Computed values

Crystal & Symmetry & System & Theory & Remark & Result & experimental value \\
\hline
ordered Sn₀.₂₅Si₀.₂₅Ge₀.₅ (112̄0) surface & P3m1 & 4.2 Å film, hydrogen-capped & DFT (PBE) & - & electron affinity 2.99 eV & - \\
Ca-Mn-Bi compound CaMnBi₂ & P4/nmm & (100)-oriented surface, 9.0 Å film & DFT (r2SCAN) & not the ground state & density of states within about 0.2 eV of the Fermi level 0.593 states/eV per atom; spin polarisation near the Fermi level 6.96 %; largest spin moment on one atom 3.695 μB & - \\
platinum telluride (PtTe) & R3̄m & Ga substituting for Pt, 1 in 14 & PBE+D3(BJ) & - & density of states within about 0.4 eV of the Fermi level 0.472 states/eV per atom & - \\
NbW₃TeS₃Se₄ & - & ultrathin sheet & DFT (PBEsol) & - & energy of formation -0.69 eV per atom & - \\
W3Re & Immm & - & DFT (r2SCAN) & - & energy of formation 0.03 eV per atom & - \\
ordered Sn₀.₅Ge₀.₅Bi₂Te₄ & C2/m & - & HSE06@PBE & - & theoretical band gap 0.68 eV & - \\
Ru4GeSi3 & R3 & neutral Ru-on-Ge antisite, 32-atom cell & DFT (r2SCAN) & doubtful: the moment doesn't fit the electron count, so bands are partly filled on this k-mesh & theoretical gap between filled and empty levels 0.000 eV & - \\
NbMoN2 & P-6m2 & - & DFT (PBEsol) & - & lattice constant a 2.892 Å; lattice constant c 5.670 Å & - \\
tantalum carbide (Ta₂C) & - & (112̄0) surface slab, about 8 Å thick, with Hf for the outermost Ta & DFT (LDA) & - & work function 3.50 eV & - \\
AlB2-type HfB2 & P6/mmm & Al substituting for B, under +1.6% of biaxial strain in the (0001) plane, 1 in 16 & MACE-MPA-0 (machine-learned potential) & - & substitution energy 3.66 eV & - \\
vanadium niobium nitride (VNbN₂) & P6̄m2 & (112̄0)-oriented surface, 8.5 Å film & DFT (LDA) & - & theoretical band gap 0.00 eV & - \\
alpha-PbO2-type GeO₂ (001) surface & - & 9.7 Å film & DFT (PBE) & - & ionization potential 7.51 eV & - \\
zinc chloride (ZnCl₂) & Pna2₁ & (100)-oriented surface, 9.6 Å film & DFT (PBEsol) & - & ionization potential 7.12 eV & - \\
NbSiC2 & P63mc & (11-20) surface, 4.8 Å film & PET-OMAD-S (machine-learned potential) & - & surface energy 1.86 J/m² & - \\
TiSn₃S₃Se₅ & P3m1 & Sb substituting for Sn (site 1 of 3), 1 in 9 & PET-OMat-S+D3(BJ) (machine-learned potential) & - & substitution energy 0.87 eV & - \\
ordered Ta₀.₅Nb₀.₅Co₂ & F4̄3m & neutral Co monovacancy, 24-atom cell, from the pure elements & DFT (PBEsol) & - & defect formation energy 2.32 eV & - \\
ordered KTa₀.₅Nb₀.₅S₃ & Pm & - & DFT (PBEsol) & doubtful: the gap is so narrow that the bands may be inverted & hole mass (harmonic mean over directions) 0.646 m_e & - \\
NbWS₂Se₂ & Pm & - & PBE+D3(BJ) & - & density of states within about 0.2 eV of the Fermi level 0.404 states/eV per atom & - \\
tantalum carbide (TaC) & Immm & - & DFT (PBE) & - & density of states within about 0.4 eV of the Fermi level 0.319 states/eV per atom; Drude plasma energy (mean over directions) 8.172 eV; resistivity times mean free path, ρλ (mean over directions) 7.050 10⁻¹⁶ Ω m² & TaC (Fm-3m): plasma energy 7.9 eV (fit to optical phase data) \\
Hf-Ti-Ru-Cu compound HfTiRuCu & P4mm & (110)-oriented surface, 8.8 Å film & DFT (PBE) & - & density of states within about 0.2 eV of the Fermi level 0.897 states/eV per atom & - \\
Ca2SnPBr3 & P4/mmm & - & SCAN & - & density of states within about 0.4 eV of the Fermi level 0.096 states/eV per atom & - \\
ordered Mg₀.₄Zn₀.₆O & R3̄m & Ag substituting for Zn (site 2 of 2), 1 in 12 & PBEsol+U & - & theoretical widest gap near the Fermi level 0.608 eV; theoretical gap between filled and empty levels 0.000 eV & Mg0.4Zn0.6O (alloy, wurtzite, P63mc): optical gap 4.35 eV (film, 298 K, direct-gap plot, excitonic edge, barrier layer, optical transmittance) \\
Mg6SeSTe4 & C2/m & neutral Te vacancy (site 2 of 2), 36-atom cell & PBE+D3 & - & theoretical widest gap near the Fermi level 0.435 eV; theoretical gap between filled and empty levels 0.435 eV & - \\
tantalum niobium vanadium carbide (Ta₃Nb₂VC₃) & P3m1 & Ti substituting for Nb (site 1 of 2), 1 in 8 & DFT (r2SCAN) & - & density of states within about 0.4 eV of the Fermi level 0.371 states/eV per atom & - \\
CsCl-type CsI & - & - & DFT (PBE) & - & energy of formation -1.65 eV per atom & formation enthalpy -346.6 kJ/mol (298 K) \\
Nb-Mo-Al compound NbMoAl₁₀ & R3̄ & Zn substituting for Al (next to 9 Al and 3 Nb), 10% Zn & SCAN & - & density of states within about 0.4 eV of the Fermi level 0.368 states/eV per atom & - \\
strontium lead fluoride (SrPbF₄) & R3̄m & (112̄0)-oriented surface, 6.2 Å film & SevenNet-0 (machine-learned potential) & - & surface energy 0.45 J/m² & - \\
cubic CsPbBr3 & Pm-3m & - & HSE06@PBE & - & theoretical band gap 2.16 eV & - \\
ordered LiCd₀.₅Zn₀.₅F₃ & R3 & Pb substituting for Li (3-fold site), 1 in 8 & DFT (PBEsol) & - & lattice constant a 5.443 Å; lattice constant c 14.03 Å; mean distance from the doped site to its 3 nearest neighbours 2.340 Å; change in volume per atom 7.976 % & - \\
LaYO3 & P21/m & - & DFT (PBE) & - & lattice constant a 5.983 Å; lattice constant b 3.785 Å; lattice constant c 6.689 Å; density 6.048 g/cm³; mean distance to the nearest neighbour 2.294 Å; β of the conventional cell 90.89 ° & - \\
Ti-Co-Cu compound TiCoCu₂ & Pmmm & - & revPBE & - & net moment 0.10 μB per atom & - \\
rock-salt ScN (001) surface & Fm3̄m & 4.5 Å film & revPBE & - & electron affinity 2.68 eV & - \\